compound; symmetry; system; method; remark; result; measured
trigonal InGa2P2As; #156; -; DFT-r2SCAN; -; hole conductivity effective mass (directional harmonic mean) 0.174 mₑ; -
tetragonal Sr2ZrNbO6; #83; -; DFT-PBEsol; -; formation enthalpy -3.16 eV per atom; -
rhombohedral IrNi3Si8; #166; +2.4% biaxial strain in the (0001) plane, other dimensions held; PET-MAD-S 1.6 (machine-learned potential); -; "E_strain 13.91 meV/atom; mean biaxial stress (tension positive) 6.876 GPa"; -
rock-salt titanium carbide; #225; on the lattice of TiN; AM05; -; "νH 0.235; polycrystalline longitudinal sound velocity 10.83 km/s; S-wave velocity of the polycrystalline material 6.376 km/s; elastic Debye temperature θD 1001 K"; unstrained TiC (Fm-3m): Poisson's ratio 0.19, longitudinal speed of sound 10.12 km/s (ceramic, ultrasonic pulse-echo), transverse speed of sound 6.1 km/s (ceramic, 96% dense, pulse-echo ultrasonic), Debye temperature 935 K (300 K)
BaSrRu2O6; Amm2; +1% uniaxial strain along [001]; DFT-r2SCAN; -; electronic DOS in a window of about ±0.2 eV centered on the Fermi energy 0.605 states/eV per atom; -
beta-tungsten disilicide; -; -; MACE-MPA-0 (machine-learned potential); -; cell volume per atom 13.4 A^3/atom; WSi2 (I4/mmm): volume 13.48 Å³/atom (diffraction)
rhombohedral BiVO3; #160; -; DFT-r2SCAN; -; magnetic moment per atom 0.40 μB per atom; -
rhombohedral ordered NiHf0.5Ti0.5O3; #146; -; mBJ; -; maximum site-projected spin moment 1.796 μB; -
monoclinic ordered Sn0.5Ge1.5SiN4; #6; -; mBJ; -; conduction-band effective mass 0.36 mₑ; -
Tl3Mg; P63/mmc; -1.5% uniaxial strain along [11-20]; PET-OMAD-S (machine-learned potential); -; cell volume per atom 26.4 A^3/atom; -
AlBr3 (aluminum bromide); -; nanosheet, on the lattice of IrBr3; DFT-PBEsol; -; "mean NN distance 2.500 Å; vertical height h between the lowest and highest atoms 2.875 Å; mean Al-site bond distance (CN = 6) 2.500 Å"; -
trigonal MoSnS3Se; #156; on the lattice of VSnS3Se; DFT-r2SCAN; doubtful; electronic DOS in a window of about ±0.2 eV centered on the Fermi energy 0.174 states/eV per atom; -